Cd2HgS3 (#156)
functional: DFT (PBEsol)
calculated band-gap energy: 0.32 eV

Bi2Sb4Se6Te3, freestanding sheet
functional: DFT (PBEsol)
calculated band-gap energy: 0.71 eV

GaAlAsSb (#160), with the lattice vectors of GaAlPSb
functional: DFT (PBE)
calculated band-gap energy: 0.00 eV

CoNi2Ge6 (#139), (001) biaxial strain, ε = -1%
functional: DFT (PBE)
calculated band-gap energy: 0.00 eV

Pd2Ni2GeSi3 (Pm)
functional: LAK
calculated band-gap energy: 0.00 eV

SrPbZr2O6 (#25), at 5 gigapascals
functional: HSE06@PBE
calculated band-gap energy: 4.80 eV

vacancy-ordered double perovskite dipotassium hexaiodoplatinate (#225)
functional: HSE06 hybrid DFT
calculated band-gap energy: 1.17 eV
experimental value: K2PtI6 (P4/mnc): band gap 1.36 eV (powder)

Zn4SnS6 (#9)
functional: HSE06@PBE
calculated band-gap energy: 2.20 eV

AuTeI (P21/c)
functional: PBE+D4
calculated band-gap energy: 0.83 eV
experimental value: optical gap 0.9 eV (approximate value, spectral reflectance)

zinc-blende HfC (F-43m), -1.2% uniaxial strain along [111]
functional: PBE0@PBE
remark: doubtful: the step to a band edge, which was taken from another method's bands, may not hold here
calculated band-gap energy: 1.47 eV

Al2NP (#156)
functional: HSE06 hybrid DFT
calculated band-gap energy: 0.18 eV

Cd2SeTe (R3m)
functional: HSE06 hybrid DFT
calculated band-gap energy: 1.10 eV

W2MoTe2SSe3, freestanding sheet, -1.5% equibiaxial in-plane strain
functional: DFT (PBE)
calculated band-gap energy: 1.42 eV

Pb2TiZrO6 (#123)
functional: r2SCAN meta-GGA
calculated band-gap energy: 2.70 eV

Mg3SeTe2 (#44)
functional: HSE06@PBE
calculated band-gap energy: 2.91 eV

Al4C2Ge (#160), at 9 gigapascals
functional: r2SCAN meta-GGA
calculated band-gap energy: 0.00 eV